DFT results

Task: estimate the DFT-HSE06 result for tetragonal Hf3VCo4 (P4/mmm, tetragonal) (under biaxial strain of +2% in the (001) plane, other dimensions fixed).
Answer: magnetization M 0.64 μB/atom

Task: estimate the DFT-HSE06 result for alpha-cristobalite GeO2 (under biaxial strain of +2.4% in the (100) plane, other dimensions fixed).
Answer: calculated lowest direct band-gap energy E_dir 5.522 eV, hole effective mass mh* harmonically averaged over directions 2.816 m_e, E_strained − E_unstrained 2.325 meV/atom and average in-plane stress (tensile positive) 1.134 GPa
In the lab, unstrained GeO2 (rutile, P42/mnm) shows a band gap of 4.68 eV (10 K, optical absorption).

Q: What does SevenNet-l3i5 (machine-learned potential) give for trigonal TiRuAl3 (P3m1, trigonal) (remark: without LO-TO splitting)?
A: The maximum zone-center phonon frequency (no LO-TO splitting) is 392 cm^-1.

Q: What does DFT-HSE06 give for tetragonal MnPt2Cd (P4/mmm, tetragonal)?
A: The magnetization M is 0.00 μB/atom.

Task: estimate the DFT-PBEsol result for MnGaAl3 (Imma) (-0.75% biaxial strain in the (001) plane).
Answer: unit cell dimension a 4.848 angstrom, b-axis lattice constant 9.567 angstrom, lattice constant c 6.460 angstrom, ρ_calc 4.558 g/cm3, mean nearest-neighbor separation 2.428 angstrom and shortest Al–X distance (X in the first shell) 2.424 angstrom

Task: estimate the rVV10 result for monoclinic C8H18N2O4 (C2/m, monoclinic) (under 1 GPa).
Answer: average volume per atom 7.7 A^3/atom
When C8H18N2O4 (C2/m) at ambient pressure is measured, the volume is 8.38 Å³/atom (298 K, diffraction).

Task: estimate the DFT-r2SCAN result for tetragonal Cs2FeH4 (I4/mmm, tetragonal).
Answer: calculated band gap Eg 0.68 eV

Task: estimate the HSE06+D3(BJ) result for TiSe3 (Cmcm) (at 1 GPa) (remark: doubtful).
Answer: calculated band gap Eg 0.28 eV

Q: What does HSE06+D3(BJ) give for monoclinic Bi2Sb2Se3Te3 (P2/m, monoclinic) (remark: doubtful: the gap is so narrow that the bands may be inverted)?
A: The me* is 0.13 m_e.

Q: What does HSE12s+SOC give for orthorhombic Ta2NbW5 (Fmmm, orthorhombic)?
A: The calculated band gap Eg is 0.00 eV.

Q: What does DFT-HSE06 give for trigonal V2MoO6 (P-31m, trigonal) (in the Ta2MoO6 lattice)?
A: The largest atomic spin magnetic moment is 1.719 Bohr magnetons.

Task: estimate the HSE06+D3(BJ) result for C2H10N2Se5 (P21212).
Answer: calculated lowest direct band-gap energy E_dir 1.615 eV and hole effective mass mh* harmonically averaged over directions 2.313 m_e

Q: What does DFT-PBEsol give for tetragonal Ti3FeAl4 (P4/mmm, tetragonal) (in the Mn3FeAl4 lattice)?
A: The mean nearest-neighbor separation is 2.486 angstrom and the average nearest-neighbor distance at the 14-coordinate Ti site is 2.723 angstrom.

Q: What does DFT-PBEsol give for monoclinic Pd8AgGe2 (C2/m, monoclinic)?
A: The average volume per atom is 14.8 A^3/atom.

Q: What does PET-OMat-S (machine-learned potential) give for rhombohedral Sr2IrPt (R3m, rhombohedral)?
A: The average volume per atom is 34.6 A^3/atom.

Q: What does revPBE0 give for rhombohedral Si3H12AlN (R3m, rhombohedral)?
A: The calculated band gap Eg is 6.40 eV.